First-principles data

GaAg<sub>2</sub>BO<sub>4</sub> [#82]; PBEsol+D3; V/N 11 A^3/atom
ScYCS [#160]; MS-PBEl; V/N 17 A^3/atom
InZrSc<sub>2</sub> [#25]; OFR2; V/N 23 A^3/atom
CaYPd4Zn2 [P-6m2]; HSE06; calculated band gap E<sub>g</sub> 0.0 eV
PdYP [#194], (0001) biaxial strain, ε<sub>∥</sub> = +3%, ε<sub>⊥</sub> = 0; HISS; lowest zone-center optical phonon frequency (negative if imaginary) 27.29 1/cm
HfLi<sub>2</sub>Sr<sub>2</sub>Se<sub>5</sub> [#12]; HSE06; calculated band gap E<sub>g</sub> 1.5 eV
Rh<sub>2</sub>LuCa [#123]; PBEsol (remark: without LO-TO splitting); ω<sub>max</sub>(Γ) 237 1/cm
PdPtY<sub>2</sub> [#225]; PBEsol; bulk modulus 112 GPa
CaAg2SeTe [P3m1]; PET-OMAD-S (machine-learned potential); C44 15.63 GPa; polycrystalline Poisson's ratio ν (Hill average) 0.347; longitudinal wave speed c<sub>L</sub> in a polycrystal 3.442 km/s; v<sub>t</sub> (polycrystal) 1.667 km/s; Θ<sub>D</sub> (elastic) 192.7 K
MgTi2Sn [P4/mmm]; PET-MAD-S 1.6 (machine-learned potential); bulk modulus 90 GPa
C<sub>2</sub>Si<sub>3</sub> [#12]; r2SCAN; D<sub>calc</sub> 2.958 g/cm3; mean NN distance 1.801 Å; length of lattice vector a 16.71 Å; unit-cell edge length b 3.160 Å; unit cell dimension c 4.790 Å; conventional unit cell angle β 105.9 °
ordered LaSBr<sub>0.5</sub>I<sub>0.5</sub> [#25]; r2SCAN+D3(BJ) (remark: doubtful: it relaxed to a cell whose proportions differ from the given one's by over 8%; without LO-TO splitting); ω<sub>max</sub>(Γ) 265 1/cm
ZnTiSc<sub>2</sub> [#123]; PBEsol; Θ<sub>D</sub> (elastic) 386.8 K
NbTl<sub>3</sub>O<sub>4</sub> [#44]; PBEsol; calculated band gap E<sub>g</sub> 2.4 eV
InSBr [C2/m]; HSE06+D3; lowest zone-center optical phonon frequency (negative if imaginary) 33.35 1/cm
hexagonal gallium telluride, uniaxial ε_[1-100] = +2.4%, ε<sub>⊥</sub> = 0; HSE06+D3 (remark: without LO-TO splitting); ω<sub>max</sub>(Γ) 284 1/cm; vs experimental value: GaTe (P63/mmc): highest zone-centre phonon = 287 cm⁻¹ (by Raman spectroscopy, on a film)
cubic antiperovskite AlLa<sub>3</sub>N; PBEsol (remark: without LO-TO splitting); ω<sub>max</sub>(Γ) 323 1/cm
Al<sub>4</sub>Cu<sub>2</sub>NiPt [#47]; BEEF-vdW; enthalpy of formation -0.5 eV/atom
HfO2 [P42/nmc], +3% biaxial strain in the (110) plane, other dimensions held; WC; calculated minimum direct band gap 4.587 eV; vs experimental value: unstrained HfO2 (phase not stated): smallest direct gap = 5.9 eV
IrSrNaH<sub>6</sub> [#156]; PBEsol; bulk modulus 33 GPa
Al<sub>3</sub>GaN<sub>3</sub>As [#38], in the GaAl<sub>3</sub>N<sub>3</sub>P lattice; rSCAN; calculated band gap E<sub>g</sub> 0.0 eV
HfGeSe4 [I41/a]; HSE06; calculated band gap E<sub>g</sub> 0.0 eV
chalcopyrite copper gallium telluride, +3% strain applied along the [100] axis; HSE06; calculated minimum direct band gap 1.257 eV; strain energy E<sub>s</sub> 3.730 meV/atom; uniaxial stress (tension positive) 1.475 GPa; vs experimental value: unstrained CuGaTe2 (chalcopyrite, I-42d): band gap = 1.18 eV
TaV2Ru3Co3Pt3 [P-1]; r2SCAN; average distance from Ta to its 12 nearest neighbors 2.676 Å